Computed values

* Au4Zn (space group R-3m), (10-11) surface, 7.5 Å film: DFT-PBEsol work function 4.9 eV
* ScHfNi, thin film exposing the (001) face, approximately 8 Å thick, indexed in the ordered unit cell, with Si on the outermost Sc sites: DFT-PBEsol work function 4.0 eV
* tetragonal ZrTiN2 (space group I4_1/amd, tetragonal), (001) surface plane, film thickness 8.8 Å: SCAN+rVV10 work function 2.3 eV
* tetragonal MgGa2Al2 (space group I4/mmm, tetragonal), (100) surface plane, film thickness 8.2 Å: DFT-r2SCAN work function 4.4 eV
* hexagonal Be2Hf (space group P6/mmm, hexagonal), (11-20) surface plane, film thickness 11.3 Å: DFT-r2SCAN mean distance to the nearest neighbour 2.325 Å, distance between the film's outermost nuclei 9.353 Å, shortest distance between two atoms 2.154 Å
* orthorhombic V5Cu (space group Cmmm, orthorhombic): BEEF-vdW density of states within about 0.2 eV of the Fermi level 1.217 states/eV per atom
* C15 NbCr2 (space group Fd-3m), Cd substituting for Cr, 1 in 16: DFT-HSE06 density of states within about 0.4 eV of the Fermi level 0.551 states/eV per atom
* tau-MnAl (space group P4/mmm, tetragonal), Bi dopant on a Mn site, 1 out of 16: PBEsol+DMFT largest lasting moment of a d shell in the paramagnet 2.923 μB, largest instantaneous moment of a d shell 3.221 μB
* monoclinic Pd2AuAgSn4 (space group P2/m, monoclinic), neutral Au-on-Pd antisite defect (next to 2 Au and 6 Sn), periodic cell with 32 atoms: DFT-HSE06 density of states within about 0.4 eV of the Fermi level 0.293 states/eV per atom
* hexagonal CaCdPH (space group P6_3mc, hexagonal), (11-20) surface plane, film thickness 6.3 Å: DFT-HSE06 ionization potential 4.9 eV
* orthorhombic BaS3 (space group Aea2, orthorhombic): HISS calculated band gap 2.7 eV [experiment: BaS3 (P-421m): band gap = 2.51 eV (nanostructure, diffuse reflectance)]
* CsRbPdSe2 (space group Imm2): TM (remark: doubtful: it includes the strain energy of another functional's geometry) formation energy -0.9 eV/atom
* MgCd4Zn3S8 (space group P3m1): DFT-PBEsol formation energy -0.8 eV/atom
* orthorhombic Pt5Cu2Ga (space group Pbam, orthorhombic), (100) surface plane, film thickness 13.4 Å: DFT-PBEsol surface energy 2.1 J/m2
* monoclinic Mg2CdHgSe4 (space group Cm, monoclinic), (010) surface plane, film thickness 6.4 Å: DFT-PBEsol electron affinity 4.0 eV
* trigonal Ti2TaNbC2 (space group P3m1, trigonal): DFT-r2SCAN lattice constant a 3.088 Å, lattice constant c 19.72 Å
* rhombohedral Pd3AuP8 (space group R-3, rhombohedral): rev-vdW-DF2 formation energy -0.3 eV/atom
* BiSb5S2Te7 (space group P1), Sn substituting for Sb (site 2 of 5), 1 in 10: HSE06+D3(BJ) (remark: doubtful: it includes the strain energy of another functional's geometry) substitution energy -0.2 eV
* Pd4SiP (space group I41/amd): DFT-PBEsol formation energy -0.6 eV/atom
* monoclinic Ag2Zn3Ga2 (space group C2/m, monoclinic), (100) surface plane, film thickness 13.0 Å: DFT-HSE06 (remark: doubtful: it includes the strain energy of another functional's geometry) surface energy 0.9 J/m2
* tetragonal BaMg2AuZn (space group I4mm, tetragonal), neutral Ba vacancy defect, periodic cell with 25 atoms: DFT-r2SCAN density of states within about 0.4 eV of the Fermi level 0.602 states/eV per atom
* monoclinic CsAuSe2S (space group C2/c, monoclinic), (001) surface plane, film thickness 3.5 Å: DFT-HSE06 electron affinity 2.3 eV
* tetragonal Sc5Ir4Pd (space group P4/mmm, tetragonal): DFT-PBEsol elastic constant C44 79.96 GPa, Poisson's ratio (Hill average) 0.306, longitudinal speed of sound in a polycrystal 4.909 km/s, transverse speed of sound in a polycrystal 2.595 km/s, elastic Debye temperature 339.4 K
* hcp Al (space group P63/mmc), Ge substituting for Al, 1.39% Ge: r²SCAN+D3(BJ)-ATM (remark: doubtful) density of states within about 0.4 eV of the Fermi level 0.456 states/eV per atom
* trigonal HgZn3Se3Te (space group P3m1, trigonal), S dopant on a Te site, 1 out of 4: r²SCAN+rVV10 substitution energy -0.9 eV
* monoclinic Cs2BeO2 (space group C2/m, monoclinic), (010) surface plane, film thickness 5.9 Å: DFT-PBEsol surface energy 0.1 J/m2
* cubic BaPt4Ge12 (space group Im-3, cubic), Zn dopant on a Pt site, 1 out of 8: DFT-r2SCAN density of states within about 0.4 eV of the Fermi level 0.455 states/eV per atom
* Hf2TiSe4Te2 (space group C2/m), sheet, 2 layers: HSE06+D3(BJ) density of states within about 0.2 eV of the Fermi level 0.139 states/eV per atom
* Mn3Ga2Al (space group Cmmm), (100) surface, 7.6 Å film: DFT (LDA) magnetic moment 1.4 μB/atom
* tetragonal TaNb5Co4Cu2 (space group I4/mmm, tetragonal): MACE-MPA-0 (machine-learned potential) volume 15 Å³/atom
* Ru3Pt5Al8 (space group Pm-3m): DFT-r2SCAN (remark: doubtful) density of states within about 0.4 eV of the Fermi level 0.413 states/eV per atom
* monoclinic Co5Cu (space group Pm, monoclinic): PBEsol+DMFT largest lasting moment of a d shell in the paramagnet 0.957 μB, largest instantaneous moment of a d shell 1.645 μB, mass enhancement of the quasiparticles 2.396